First-principles data

Task: estimate the r²SCAN+SOC result for rhodium at the silicon position in dihafnium silicide (Hf₂Si) (I4/mcm, No. 140) (site fraction 1/8) (remark: doubtful: it includes the strain energy of another functional's geometry).
Answer: ΔE_sub 1.26 eV

Task: estimate the r²SCAN+D3(BJ) result for ZrTi₂SnSe₈ (C2/m, No. 12).
Answer: density of electronic states g(E) within roughly 0.4 eV on either side of the Fermi level 0.202 states/eV per atom

Task: estimate the DFT-r2SCAN result for a neutral gallium vacancy (next to 2 Ga and 8 Ti) in Ti₅Ga₃ (C2/c, No. 15) (supercell of 32 atoms).
Answer: density of electronic states g(E) within roughly 0.4 eV on either side of the Fermi level 0.695 states/eV per atom, spin polarisation of the electronic states near the Fermi level 0.31 %, total spin magnetic moment of the cell 16.78 μB and largest local spin magnetic moment μ_spin 1.019 μB

Q: What does DFT-HSE06 give for titanium at the copper position in copper(II) molybdate-III (site fraction 1/4) (remark: not the ground state)?
A: The calculated energy gap between occupied and unoccupied states is 0.950 eV, the total spin magnetic moment of the cell is 1 μB and the largest local spin magnetic moment μ_spin is 0.773 μB.

Q: What does r²SCAN+rVV10 give for a neutral boron vacancy in PbB₂ZrO₆ (R-3, No. 148) (supercell of 30 atoms)?
A: The total spin magnetic moment of the cell is 1 μB and the largest local spin magnetic moment μ_spin is 0.224 μB.

Q: What does DFT-HSE06 give for RbHg (P-1, No. 2)?
A: The heat of formation is -0.22 eV/atom.

Q: What does DFT-r2SCAN give for Ag₂PbMnCl₆ (R-3, No. 148)?
A: The harmonic average of the effective mass of holes over crystal directions is 0.960 m_0 and the largest local spin magnetic moment μ_spin is 4.569 μB.

Task: estimate the DFT-HSE06 result for a neutral hafnium vacancy in hafnium disulphide (HfS₂) (Fd-3m, No. 227) (supercell of 24 atoms, under sulfur-rich conditions) (remark: doubtful: it includes the strain energy of another functional's geometry).
Answer: E_form 2.89 eV

Q: What does DFT-r2SCAN give for a neutral sulfur vacancy (site 3 of 7) in ZrSn₃S₇Se (Pm, No. 6) (36-atom cell, chemical potentials of the pure elements) (remark: doubtful: it includes the strain energy of another functional's geometry)?
A: The E_form is 1.73 eV.

Q: What does HLE17 give for a (001)-oriented surface of BaAg₂GeS₄ (I222, No. 23) (15.9 Å thick layer)?
A: The conduction band minimum below the vacuum level is 4.47 eV.

Q: What does DFT-PBEsol give for YScAlInN4 (Cm)?
A: The heat of formation is -1.17 eV/atom.

Measurements on WO3 (P21/c) find a volume of 13.24 Å³/atom (diffraction).
Task: estimate the MACE-MPA-0 (machine-learned potential) result for tungstic oxide (WO₃) (P6₃22, No. 182).
Answer: V/N 12.3 Å3/atom

Q: What does DFT-HSE06 give for a (111)-oriented surface of Mg₂Sc₆N (Fm-3m, No. 225) (15.7 Å thick layer) (remark: doubtful: it includes the strain energy of another functional's geometry)?
A: The E_surf is 1.25 J m-2.

Task: estimate the r²SCAN+D3(BJ) result for a two-dimensional structure of Nb₂AgF₁₂ (P-1, No. 2) (N = 2 layers).
Answer: average nearest-neighbor distance 1.918 Å, thickness d from the bottommost to the topmost atom 16.53 Å and average layer spacing d_avg 8.702 Å

Task: estimate the DFT-r2SCAN result for Co₅Cu₂ (C2/m, No. 12).
Answer: density of electronic states g(E) within roughly 0.4 eV on either side of the Fermi level 0.723 states/eV per atom, spin polarisation of the electronic states near the Fermi level -62.84 % and largest local spin magnetic moment μ_spin 1.925 μB

Q: What does vdW-DF-cx give for a neutral hydrogen interstitial defect in HfWRuC (P-6m2, No. 187) (supercell of 32 atoms)?
A: The density of electronic states g(E) within roughly 0.4 eV on either side of the Fermi level is 0.514 states/eV per atom.

Task: estimate the DFT-HSE06 result for the (010) surface of Hf2NbVN4 (Cm) (4.7 Å film) (remark: doubtful: it includes the strain energy of another functional's geometry).
Answer: E_surf 2.75 J m-2

Q: What does DFT-r2SCAN give for a (110)-oriented surface of PdAu₈ (I4/mmm, No. 139) (18.2 Å thick layer)?
A: The average nearest-neighbor distance is 2.861 Å, the extent of the slab's atomic coordinates along the surface normal is 16.31 Å and the minimum nearest-neighbour distance is 2.846 Å.

Q: What does DFT-HSE06 give for RhPt3Zn4 (P4/mmm)?
A: The density of electronic states g(E) within roughly 0.4 eV on either side of the Fermi level is 0.160 states/eV per atom, the arithmetic mean of the Voigt and Reuss shear moduli is 68.77 GPa, the VRH-averaged elastic modulus E is 183.9 GPa, the C11 is 304.8 GPa, the C12 is 99.81 GPa and the C13 is 160.5 GPa.

Q: What does DFT-PBEsol give for a (100)-oriented surface of copper niobate (CuNb₂O₆) (P-1, No. 2) (3.6 Å thick layer) (remark: not the ground state)?
A: The magnetic moment per atom is 0.11 μ_B/atom.

In the lab, undoped PtS2 (P-3m1) shows a band gap of 0.95 eV.
Task: estimate the DD-r²SCANH result for bismuth at the platinum position in 1T-platinum(IV) sulfide (site fraction 1/9).
Answer: calculated largest gap near E_F 0.456 eV, calculated energy gap between occupied and unoccupied states 0.451 eV, total spin magnetic moment of the cell 1 μB and largest local spin magnetic moment μ_spin 0.107 μB

Measurements on Ba2LaRuO6 (P-1) find an ordered moment of 1.96 μB (powder, for Ru, neutron diffraction).
Task: estimate the DFT-r2SCAN result for Ba₂LaRuO₆ (R-3, No. 148) (remark: not the ground state).
Answer: largest local spin magnetic moment μ_spin 1.820 μB

Task: estimate the DFT-r2SCAN result for Mg2PdBi (P4/mmm).
Answer: density of electronic states g(E) within roughly 0.2 eV on either side of the Fermi level 0.373 states/eV per atom

Task: estimate the r²SCAN+SOC result for Sc₅ZrP₆ (C2/m, No. 12).
Answer: density of electronic states g(E) within roughly 0.4 eV on either side of the Fermi level 0.180 states/eV per atom

Q: What does DFT-r2SCAN give for chromium at the tin position in kesterite CZTSe (Cr doping level: 20%)?
A: The total spin magnetic moment of the cell is 2 μB and the largest local spin magnetic moment μ_spin is 2.894 μB.

Task: estimate the DFT-r2SCAN result for Sr₂ZnGa₃Al₄ (P-4m2, No. 115).
Answer: density of electronic states g(E) within roughly 0.4 eV on either side of the Fermi level 0.228 states/eV per atom

Task: estimate the r²SCAN+SOC result for a neutral Te vacancy (site 4 of 7) in HfZr3SeTe7 (Pm) (24-atom cell, from the pure elements) (remark: doubtful: it includes the strain energy of another functional's geometry).
Answer: E_form 3.10 eV

Q: What does HSE12s give for a (110)-oriented surface of TiNbV (P4/nmm, No. 129) (8.9 Å thick layer)?
A: The WF is 4.64 eV.

Task: estimate the DFT-PBEsol result for gallium at the germanium position (next to 2 Ge, 4 Hf and 3 Zr) in ordered Hf₀.₅Zr₀.₅Ge (Pmc2₁, No. 26) (site fraction 1/16).
Answer: ΔE_sub 0.12 eV

Task: estimate the PBEsol+D3(BJ) result for ordered GaTe₀.₅S₀.₅ (C2/m, No. 12).
Answer: harmonic average of the effective mass of holes over crystal directions 0.306 m_0

Task: estimate the DFT-HSE06 result for a (101)-oriented surface of MgTa₄Rh₅ (P4/mmm, No. 123) (11.4 Å thick layer) (remark: doubtful: it includes the strain energy of another functional's geometry).
Answer: E_surf 2.41 J m-2

Q: What does DFT-HSE06 give for the (100) surface of CaGa2SiN4 (I-42m) (4.9 Å film)?
A: The E_surf is 2.09 J m-2.